We ran r²SCAN on barium gallium oxide (Ba2GaO3) (P21/c, monoclinic) and found that its net magnetization is 0.0 μ_B/atom.

We ran r²SCAN on the (100) surface of β-TeO2 (Pbca) and found that its ionization energy is 6.1 eV.

In experiments on NiFe2O4 (inverse spinel, Fd-3m), the saturation moment per atom is 0.329 μB (extrapolated to 0 K). We ran HSE on nickel iron oxide (NiFe2O4) (I212121, orthorhombic) and found that its net magnetization is 0.3 μ_B/atom.

We ran r²SCAN on sodium nickel cobalt oxide (Na2NiCoO4) (P2/m, monoclinic) and found that its incompressibility is 145 GPa.

When thulium iron germanide (Tm3Fe4Ge4) (Immm, orthorhombic) is calculated with r²SCAN (remark: 4f levels left out), the computed Eg is 0.0 eV.

When potassium mercury telluride (K2HgTe2) (I-42d, tetragonal) is calculated with HSE, the computed Eg is 1.5 eV.

We ran r²SCAN on Cu2Be2O5 (P1) and found that its volume per atom is 10 Å3/atom.

When manganese tin sulfide (MnSnS2) (Pmn21, orthorhombic) is calculated with r2SCAN+rVV10, the maximum local magnetic moment is 4.10 μB, the volume magnetization μ0M is 0.00 T and the energetic preference for ferromagnetism over the lowest-lying alternative ordering is -218 meV per magnetic atom.

We ran r²SCAN on a (107) slab of Mn-Ir-Al compound Mn2Ir2Al (I4/mmm, tetragonal) and found that its surface energy per unit area is 2.0 J m-2.

Measurements on BeAl2O4 (Pnma) find a bulk modulus of 242 GPa (high-pressure X-ray diffraction). When beryllium aluminum oxide (BeAl2O4) (P-3m1, trigonal) is calculated with r²SCAN, the incompressibility is 227 GPa.

Experiment gives Ca3Si4 (P63/m) a band gap of 0.63 eV (indirect; film composition close to Ca3Si4). When calcium silicide (Ca3Si4) (P63/m, hexagonal) is calculated with HSE, the computed Eg is 0.7 eV.

When gallium zirconium oxide (Ga3ZrO6) (P21/c, monoclinic) is calculated with r²SCAN, the heat of formation is -2.5 eV atom⁻¹.

We ran r²SCAN on ordered Ge0.75Si0.25O2 (P3221, trigonal) and found that its net magnetization is 0.0 μ_B/atom.

We ran r2SCAN+U+rVV10 on nickel aluminum oxide (Ni2Al2O5) (Pmma, orthorhombic) and found that its mass density is 4.97 g/cm³ and its decomposition energy ΔEd (compound minus competing phases) is 23 meV per atom.

When platinum molybdenum oxide (PtMoO5) (P-1, triclinic) (spin-unpolarized) is calculated with r2SCAN+rVV10, the heat of formation is -1.5 eV atom⁻¹.

We ran r2SCAN+U+rVV10 on cobalt indium fluoride (CoInF7) (C2221, orthorhombic) and found that its mass density is 4.69 g/cm³ and its decomposition energy ΔEd (compound minus competing phases) is 35 meV per atom.

We ran r²SCAN on platinum aluminum germanide (PtAl4Ge5) (P-3m1, trigonal) and found that its volume per atom is 21 Å3/atom.

We ran G0W0 with the Bethe-Salpeter equation (from r2SCAN) on fergusonite NbYO4 and found that its lowest G₀W₀-BSE excitation energy at Q = 0 is 4.95 eV and its computed exciton binding energy included in the optical gap is 0.94 eV.

When strontium zirconium oxide (SrZr2O5) (Cmme, orthorhombic) is calculated with r²SCAN, the volume per atom is 14 Å3/atom.

We ran r2SCAN+rVV10 on zirconium molybdenum oxide (ZrMo2O7) (P-1, triclinic) and found that its computed Eg is 0.0 eV.

When thorium nickel carbide (Th2NiC) (Cmcm, orthorhombic) is calculated with r²SCAN, the mass density is 11.02 g/cm³, the decomposition energy ΔEd (compound minus competing phases) is -17 meV per atom, the cohesive energy (E_coh) is 6.46 eV atom⁻¹ and the DOS at the Fermi level is 0.68 per eV per atom.

When AlFe3Mg11Ag11O3F39 (P1, triclinic) is calculated with r²SCAN, the volume per atom is 12 Å3/atom.

When zinc indium telluride (ZnInTe) (Pmm2, orthorhombic) is calculated with r2SCAN+rVV10, the heat of formation is -0.3 eV atom⁻¹.

We ran r²SCAN on HfB12 (Fm-3m) and found that its volume per atom is 8 Å3/atom.